rhodochrosite (MnCO3) (No. 167), -1% biaxial strain in the (10-10) plane by r²SCAN -> lattice constant c 15.36 Å, density 3.783 g/cm³, mean distance to the nearest neighbour 1.466 Å, shortest distance from O to its first shell of neighbours 1.290 Å, longest distance from O to its first shell of neighbours 1.291 Å, strain normal to the (10-10) plane 0.861 %; vs expt.: unstrained MnCO3 (R-3c): a = 4.777, c = 15.664 Å (diffraction); unstrained MnCO3 (rhombohedral, R-3c): density = 3.7 g/cm³ (single crystal)
CrTiN2 (No. 123) by PBE -> lattice constant a 2.977 Å, lattice constant c 4.182 Å, density 5.729 g/cm³, mean distance to the nearest neighbour 2.091 Å, shortest distance from Cr to its first shell of neighbours 2.091 Å, longest distance from Cr to its first shell of neighbours 2.105 Å
Fe3Co2Ni (No. 123) by EAM (force field) -> elastic constant C44 120.2 GPa, Poisson's ratio (Hill average) 0.341
ordered Cd0.25Zn0.75S (No. 156) by PET-MAD-S 1.6 (machine-learned potential) -> volume 20.9 Å³/atom
VMoN2 (No. 123), at 3 GPa by revTPSS -> density of states within about 0.2 eV of the Fermi level 0.739 states/eV per atom, spin polarisation near the Fermi level 13.66 %
CrNbS4 (No. 65) by PBEsol -> net moment 0.41 μB/atom
VNbO4 (I-4m2) by LDA -> net moment 0.30 μB/atom
TaNbCrC3 (No. 44), on the lattice of TaNbWC3 by PBEsol -> density of states within about 0.2 eV of the Fermi level 0.390 states/eV per atom, spin polarisation near the Fermi level 19.55 %, largest spin moment on one atom 2.113 μB, Drude plasma energy (mean over directions) 4.469 eV, resistivity times mean free path, ρλ (mean over directions) 14.43 10⁻¹⁶ Ω m²